AgCuAsO4 (I-4), +4.5% shear deformation between [100] and [001] by DFT (PBEsol) -> min. optical phonon freq. at Γ (imag. as negative) 71.58 cm^-1
ordered Sc0.5In0.5N (P4/nmm) by r2SCAN meta-GGA -> conduction-band effective mass 0.35 m₀
Hf2Zr2C (P-3m1) by r2SCAN meta-GGA -> formation enthalpy -0.5 eV atom⁻¹
InSiS3 (P-31m), +0.5% (0001) biaxial strain by rVV10 -> strain energy per atom 0.463 meV per atom, average in-plane stress (tensile positive) 0.698 GPa
YMoGe (P4/nmm) by HISS (remark: doubtful; without LO-TO splitting) -> top zone-centre optical mode 271 cm^-1
Sc5Co4Cu (P4/mmm) by AM05+SOC -> density of electronic states g(E) within roughly 0.2 eV on either side of the Fermi level 0.532 states/eV per atom
Sr2Pd2Au2Si3Ge (C2) by DFT (PBEsol) -> bulk modulus B0 98 GPa
BaCo2F6 (P-31m), uniaxial strain ε = +1.6% along [11-20] by r2SCAN meta-GGA (remark: without LO-TO splitting) -> top zone-centre optical mode 448 cm^-1
PdSi2 (Fm-3m), in the NiSi2 lattice by DFT-LDA (remark: without LO-TO splitting) -> top zone-centre optical mode 398 cm^-1
MgHg6Se5Te2 (R3m), -2.4% biaxial strain in the (0001) plane by PET-OMAD-S+D3(BJ) (machine-learned potential) -> strain energy per atom 7.671 meV per atom, average in-plane stress (tensile positive) -1.768 GPa
AgMnInTe3 (P1) by r2SCANh -> maximum local spin moment 4.427 Bohr magnetons
PbCdBr2I2 (C2/m) by HSE06+D3 -> theoretical smallest direct gap 3.744 eV
KIrS2 (R3m) by MS0 -> conduction-band effective mass 0.45 m₀
Pt3CuAl2 (P3m1), on the lattice of Ag3CuAl2 by EAM (force field) -> min. optical phonon freq. at Γ (imag. as negative) -53.90 cm^-1
Na3H2At (I4/mmm), -2% biaxial strain in the (001) plane by HSE06 hybrid DFT -> theoretical smallest direct gap 4.654 eV
MgS (F-43m) by DFT (PBEsol) -> highest Γ-point phonon frequency of the simulation cell 333.7 cm^-1
osmium tetroxide (I-42m), external pressure of 2 GPa by HSE06+D3 -> theoretical smallest direct gap 4.665 eV
La3Ag (P4/mmm), in the La3Cu lattice by r2SCAN meta-GGA -> theoretical Eg 0.0 eV
Ag2CdSnS2Se2 (C2) by r2SCAN+D3(BJ) -> conduction-band effective mass 0.09 m₀
MgCuAl (Imma) by AM05 -> density of electronic states g(E) within roughly 0.2 eV on either side of the Fermi level 0.248 states/eV per atom
ordered Hg0.5Zn0.5Se (Pmc2_1) by r2SCAN meta-GGA -> theoretical smallest direct gap 0.413 eV
MnFeGa2 (Fm-3m) by r2SCAN meta-GGA -> magnetization M 1.5 μB per atom
Ti4Zn (I4/mmm) by optPBE-vdW -> density of electronic states g(E) within roughly 0.4 eV on either side of the Fermi level 1.283 states/eV per atom
lithium arsenide (Fm-3m) by HSE06 hybrid DFT -> volume per atom 14 Å^3/atom; vs measured: Li3As (P63/mmc): volume 16.27 Å³/atom (diffraction)